Simulation summary

Mg2NaAlSe4 (I-42m) / DFT-PBEsol / bulk modulus: 39 GPa
Zr3Te2Se (R32) / PET-OMat-S (machine-learned potential) / mean atomic volume: 23.0 Å3/atom
Cu2BiSbS2Cl4 (Amm2) / r²SCAN+D3(BJ) / energy at which optical absorption first reaches 10 per micrometre: 1.790 eV / optical reflectivity at a wavelength of 589 nm: 28.82 % / optical constant n at 589 nm: 3.165 / imaginary refractive index (589 nm): 0.662 / optical constant n at 193 nm: 1.642 / imaginary refractive index (193 nm): 2.027
RbMg4As3 (P4/mmm) / DFT-HSE06 / electron effective mass: 0.36 m0
In3GaTe4, sheet, +1.5% uniaxial strain along a shortest lattice vector, other dimensions held / DFT-PBEsol / electron effective mass: 0.17 m0
U3ReO12 (Im-3m), +1.5% biaxial strain in the (110) plane / DFT-r2SCAN (remark: doubtful: the cells may be in different spin or electronic states, so their differences needn't come from the stated change) / mean density of states in a window of roughly ±0.4 eV centred on EF: 0.256 states/eV per atom / spin polarization ratio near the Fermi energy: 68.10 % / highest spin magnetic moment among all atomic sites: 0.448 μ_B / strain-induced change in total energy: 1.757 meV/atom
LaCoGeN (P4/nmm) / DFT-r2SCAN / unit-cell edge length a: 3.854 Å / cell parameter along the c axis: 8.532 Å / mass per unit volume: 7.454 g/cm3 / ⟨dNN⟩: 2.148 Å
diamond-cubic Ge (Fd-3m) / DFT-r2SCAN / mean atomic volume: 22.9 Å3/atom; vs measured: volume 22.64 Å³/atom (298 K, diffraction)
La4Bi3Te (Cmmm) / DFT-HSE06 / calculated E_gap: 0.00 eV
PtNi3 (I4/mmm) / DFT-PBEsol / mean atomic volume: 11.7 Å3/atom
Cd2ZnS2Se (P3m1), at 1.5 gigapascals / PET-MAD-S 1.6 (machine-learned potential) / mean atomic volume: 23.8 Å3/atom
NiLiAs (F-43m) / DFT-PBEsol / calculated E_gap: 0.00 eV
C6H4ClBi3 (P-1) / HSE06+D3(BJ) / calculated min. direct gap: 0.885 eV
VReFe4 (F-43m) / DFT (LDA) / magnetization M: 0.50 μB/atom
C28H10F8S4 (P21/c) / HSE06+D3 / calculated E_gap: 2.30 eV
CuAlS2 (P63/mmc) / DFT-HSE06 / calculated min. direct gap: 2.730 eV; vs measured: CuAlS2 (I-42d): band gap 3.6 eV (direct)
Sc5Co4Pb (P4/mmm) / mBEEF (remark: doubtful: it includes the strain energy of another functional's geometry) / heat of formation: -0.41 eV/atom
SiF4 (C2/c), biaxial ε∥ = +2%, (001) plane / HSE06+D3 / electron effective mass: 0.65 m0
MgMnTeO6 (P312), at 8 gigapascals / PBEsol+SOC (remark: not the ground state) / highest spin magnetic moment among all atomic sites: 2.618 μ_B / largest orbital moment magnitude on any atom: 0.020 μ_B
Ag2ZnSnSTe3 (Cm) / DFT (LDA) / calculated E_gap: 0.00 eV
In2Se3 (R-3m), at 2 gigapascals / DFT-r2SCAN / calculated E_gap: 0.00 eV; vs measured: In2Se3 (β, R-3m) at ambient pressure: band gap 1.31 eV
Fe5Sn2Si (Cmmm) / PET-OMat-S (machine-learned potential) (remark: not the ground state) / mean atomic volume: 13.4 Å3/atom
Li2CuBiS4 (Pc) / PET-MAD-S 1.6 (machine-learned potential) / bulk modulus: 38 GPa
YInCO (P63mc) / DFT-PBEsol / calculated min. direct gap: 1.128 eV